Computed values

crystal & symmetry & system & method & atomic volume [Å^3/atom] & measured \\
\hline
TiO2 & P6222 & - & rSCAN & 20 & TiO2 (P42/mnm): volume 10.39 Å³/atom (diffraction) \\
W3Mo2 & Fmmm & - & PET-OMat-S (machine-learned potential) & 16 & - \\
HfV2TiSi8 & Cm & -0.5% biaxial strain in the (001) plane & r2SCAN meta-GGA & 14 & - \\
AlBN2 & R3m & - & r2SCAN meta-GGA & 8 & - \\
GaAlS3 & Imma & - & DFT (PBEsol) & 18 & - \\
GeGa2Te4 & I-4m2 & - & PET-MAD-S 1.6 (machine-learned potential) & 28 & - \\
CsCl-type CsAu & Pm-3m & - & r2SCAN meta-GGA & 39 & volume 38.71 Å³/atom (diffraction) \\
CdO8Ta2Zr & Cm & - & DFT (PBE) & 13 & - \\
Ge4S2Se3Sn & R3m & biaxially strained by -1% in the (10-10) plane & DFT (PBE) & 23 & - \\
Br3Cs3I3In & R3m & at a pressure of 1 GPa & PET-OMAD-S (machine-learned potential) & 44 & - \\
rock-salt ScN & Fm-3m & - & SevenNet-0 (machine-learned potential) & 11 & volume 11.39 Å³/atom (diffraction) \\
LaNbO4 (lanthanum niobate) & I4_1/a & at a pressure of 6 GPa & DFT (PBE) & 14 & LaNbO4 (C2/c) at ambient pressure: volume 13.85 Å³/atom (diffraction) \\